DFT results

When BaLaPd$_2$Sb$_2$ in P$\bar{3}$m1 is calculated with PBEsol, the B$_0$ is 70 GPa. We ran r2SCAN on Sr$_3$Co$_2$O$_6$ in R$\bar{3}$c (remark: the magnetic order is undecided) and found that its magnetization M is 0.00 μ_B/atom. Experimentally, Sr3Co2O6 (R-3c) has a saturation moment per atom of 0.4091 μB (powder, in a saturating field, SQUID magnetometry). We ran r2SCAN on NaSr6Nb(BO3)6 in R-3 and found that its volume per atom is 12.6 A^3/atom. When La9Co2Sn3 in P-3m1 is calculated with r2SCAN, the mean E$_{vac}$ for a set of vacancies is 0.97 eV. When ErCoSn in Pnma is calculated with r2SCAN, the volume per atom is 20.4 A^3/atom. Measurements on it find a volume of 19.81 Å³/atom (diffraction). When CdGaSbS in Pca2$_1$ is calculated with HSE06, the computed minimum direct band gap is 1.40 eV and the computed electronic band gap E$_g$ with SOC included is 1.27 eV. We ran r²SCAN+D4 on PrRhI in P4/nmm (remark: 4f moments left out) and found that its magnetization M is 0.00 μ_B/atom. We ran r²SCAN+rVV10 on CsSbSe$_2$ in P$\bar{1}$ and found that its computed band gap E$_g$ is 1.84 eV. We ran HSEsol on Mg$_{16}$Cd$_7$SnTe$_8$Se$_{16}$ in Pm and found that its computed electronic band gap E$_g$ with SOC included is 1.60 eV, its ρ is 4.30 g/cm^3 and its energy relative to competing phases is 78 meV atom⁻¹. We ran r²SCAN+rVV10 on Ga$_2$SbAs in I$\bar{4}$2d and found that its magnetization M is 0.00 μ_B/atom. We ran r²SCAN with spin-orbit coupling on Cu$_2$CdSiSe$_4$ in I$\bar{4}$2m and found that its r2SCAN k-linear spin-splitting coefficient at the CBM is 0.10 eV Å, its Rashba contribution to the spin texture at the conduction band edge (r2SCAN) is 0.00 %, its r²SCAN single-axis weight of the spin polarisation at the bottom of the conduction band is 50 %, its r²SCAN-calculated overall uniaxial share of spin polarisation at the conduction band edge is 50 % and its valley splitting energy at the top of the valence band with the r2SCAN meta-GGA is 0.000 meV. When Cu$_2$GeTeSe$_2$ in Imm2 is calculated with r²SCAN+rVV10, the ρ is 5.88 g/cm^3, the energy relative to competing phases is 12 meV atom⁻¹, the cohesion energy is 3.59 eV per atom and the N(E$_F$) is 0.03 per eV per atom. When HgCd3S4 in P-43m is calculated with HSE06, the N$_v$*K* for holes (HSE06) is 2.6, the smallest eigenvalue of the HSE06 hole effective mass tensor is 0.90 m_0, the m$_h$* in the heaviest direction (HSE06) is 0.90 m_0, the smallest HSE06-calculated vertical energy distance from the hole band to the next band near the VB edge is 0.00 eV, the assured hole Fermi surface complexity factor (HSE06) is 2.6 and the assured HSE06 hole DOS effective mass is 1.71 m_0. When Cu$_2$MgSiSeS$_3$ in Cm is calculated with r2SCAN, the magnetization M is 0.00 μ_B/atom. We ran DD-r²SCANH with spin-orbit coupling on LiAgTiF$_6$ in P321 and found that its DD-r2SCANH minimum direct gap minus fundamental gap is 0.00 eV. When ScNi$_2$Ge in P6$_3$/mmc is calculated with r2SCAN, the volume per atom is 14.1 A^3/atom. When the (001) TaV$_2$W$_2$Si$_{10}$ surface in C2 is calculated with r2SCAN, the work function Φ is 4.24 eV. We ran HSE06 on MgZnS$_2$ in Pna2$_1$ and found that its computed band gap E$_g$ is 4.04 eV. We ran r²SCAN+rVV10 on NdBrF$_2$ in R$\bar{3}$m and found that its barrier height E$_{hop}$ for site-to-site electron hopping is 0.07 eV. When Hf5Si4C in P41212 (no spin) is calculated with r2SCAN, the formation enthalpy is -0.60 eV per atom. We ran r2SCAN on the (101) Gd$_2$AgIn$_3$ surface in Pmm2 and found that its surface formation energy is 1.00 J m⁻². When Ba$_2$ZnIn$_3$ in Cm is calculated with r²SCAN+rVV10, the ρ is 6.26 g/cm^3, the energy relative to competing phases is 18 meV atom⁻¹, the cohesion energy is 2.90 eV per atom and the N(E$_F$) is 0.44 per eV per atom. When the (001) MgCuAs surface in P4/nmm is calculated with r2SCAN, the H adsorption energy (r2SCAN) is 0.66 eV, the ΔE_CH$_3$* (r2SCAN) is 1.04 eV and the E$_{ads}$(H) − E$_{ads}$(CH$_3$) (r²SCAN) is -0.37 eV. We ran HSE06 on calcite-type ScBO3 in R-3c and found that its volume per atom is 10.0 A^3/atom. Experimentally, ScBO3 (R-3c) has a volume of 9.93 Å³/atom (diffraction). When TmMn$_4$Al$_8$ in I4/mmm is calculated with r2SCAN, the spin polarization P of the electric current (P < 0 for minority spin) is 0.00 %, the ω$_p$,min over all directions is 2.31 eV, the maximum plasma frequency over all directions is 3.14 eV, the resistivity–MFP product is 28.3 10⁻¹⁶ Ω m², the resistivity–mean free path product along the most favorable axis is 19.3 10⁻¹⁶ Ω m² and the ρ$_{0λ}$ along the worst transport axis is 36.9 10⁻¹⁶ Ω m². When HgSn$_2$As$_2$ in R$\bar{3}$m is calculated with r²SCAN+rVV10, the magnetization M is 0.00 μ_B/atom. We ran HSE06 on Na$_2$Hf(OH)$_6$ in R$\bar{3}$ and found that its computed band gap E$_g$ is 6.54 eV. When Sr$_2$GeS$_4$ in Ama2 (start: r²SCAN) is calculated with G0W0 from r²SCAN, the min. E$_g$^dir (G0W0, r2SCAN start) is 4.46 eV and the smallest vertical gap minus band gap by single-shot GW on r2SCAN orbitals is 0.00 eV. We ran r2SCAN on CaNb$_2$O$_6$ in C2/m and found that its B$_0$ is 103 GPa. We ran HSE06 on LiBa$_4$CuO$_4$(CO$_3$)$_2$ in I$\bar{4}$2m and found that its computed minimum direct band gap is 3.46 eV, its computed electronic band gap E$_g$ with SOC included is 2.76 eV, its ρ is 5.26 g/cm^3 and its energy relative to competing phases is -8 meV atom⁻¹. When PbHg7Zn24S32 in Cm is calculated with r²SCANh, the formation enthalpy is -0.82 eV per atom. We ran r2SCAN on CaMg$_6$Zn$_2$ in P$\bar{3}$1m and found that its formation enthalpy is 0.00 eV per atom.